First-principles data

r²SCAN run on Be2Sn2P3As in C2 finished: theoretical bandgap = 1.07 eV
AM05 run on In9BiNi5 in P31m, #157 finished: theoretical bandgap = 0.00 eV
HSE06 run on HgNaSe in C2/m, #12, +2% axial strain along [001] at fixed cross-section finished: theoretical bandgap = 2.00 eV
r²SCAN run on InMgF5 in Immm, #71 finished: theoretical bandgap = 4.60 eV
PBEsol run on CoGdGe3 in I4mm, #107 finished: theoretical bandgap = 0.00 eV
r2SCAN+rVV10 run on Ti3V2N4 in C2/m finished: theoretical bandgap = 0.00 eV
BLYP run on NiPt2 in Cmcm, #63 finished: theoretical bandgap = 0.00 eV
rev-vdW-DF2 run on Al3Se2S in P3m1, #156, 3 GPa finished: theoretical bandgap = 0.92 eV
LAK run on In2Ir in Fm-3m, #225, in the unit cell of IrPb2 finished: theoretical bandgap = 0.00 eV
r2SCAN0 run on Nb2GaScO8 in P-1, #2, (010) in-plane biaxial strain of +4.5%, no out-of-plane cell relaxation finished: theoretical bandgap = 5.41 eV
PBEsol run on hafnium oxysulfide in P2_13, #198, +3% axial strain along [001] at fixed cross-section finished: theoretical bandgap = 2.71 eV
evGW0@r2SCAN run on MgZn2O3 in P3m1, -1.2% uniaxial strain along [11-20] finished: theoretical bandgap = 3.44 eV [observed: MgZn2O3 (alloy, P63mc): band gap 3.99 eV (film, optical transmission)]
TM run on Al2InP3 in C2/m, #12, 1.5 GPa finished: theoretical bandgap = 0.55 eV
HSE03 run on Cu2Y2Cd in P4/mbm, #127, in the unit cell of MgY2Cu2 finished: theoretical bandgap = 0.00 eV
evGW0@r2SCAN run on CdAgPS4 in I-4, #82 finished: theoretical bandgap = 3.36 eV
HSE06 run on Mn4Pt3 in R3, #146, 15 GPa (remark: not the ground state) finished: theoretical bandgap = 0.00 eV
rMS-RPBEl run on Sc4S3 in Cmmm, #65, (001) plane strained biaxially by -4.5% finished: theoretical bandgap = 0.00 eV
r²SCAN run on Cu5MnP in P4/mmm, #123 finished: theoretical bandgap = 0.00 eV
r²SCAN run on Cr5Ge3C in P6_3/mcm, #193, -1.2% strain applied along the [0001] axis finished: theoretical bandgap = 0.00 eV
HSE06+D3 run on C2Cl2FNS in P2_12_12_1, #19 finished: theoretical bandgap = 5.24 eV
HSE06 run on Rb2AuRhF6 in Fm-3m finished: theoretical bandgap = 2.80 eV
HSE06 run on CsKTeSe in P3m1, on the lattice of CsRbTeSe finished: theoretical bandgap = 1.57 eV
MN15 run on TiSn2O6 in P-31m, P-31m order with 33% unlike pairs finished: theoretical bandgap = 5.63 eV
HSE06 run on Sn4Cd4Te3Se5 in Cmm2 finished: theoretical bandgap = 0.60 eV
GW (G₀W₀@r2SCAN) run on AsNi2GaO6 in R3, #146, in the unit cell of SbNi2GaO6 finished: theoretical bandgap = 1.99 eV
PBEsol run on Cu4AgNb in F-43m, #216 finished: theoretical bandgap = 0.00 eV
HSE06 run on ScCuO3 in R-3c finished: theoretical bandgap = 0.00 eV
HSE06 run on Pt3Rh3IrFe2 in Cm, #8, (010) plane strained biaxially by +1.5% (remark: not the ground state) finished: theoretical bandgap = 0.00 eV
HSE12s run on Cu2BeGeS4 in I-4, #82 finished: theoretical bandgap = 2.61 eV
HSE06 run on Cd4PbS5 in I4/mmm, #139, in the unit cell of PbCd4Se5 finished: theoretical bandgap = 0.00 eV
MGGAC run on C10H6Cl2N2S2 in P-1, #2, 2 GPa finished: theoretical bandgap = 2.83 eV
HSE06 run on ordered LaIr2Ge0.5Si1.5 in P-4m2, #115, (001) plane strained biaxially by -3.6% finished: theoretical bandgap = 0.00 eV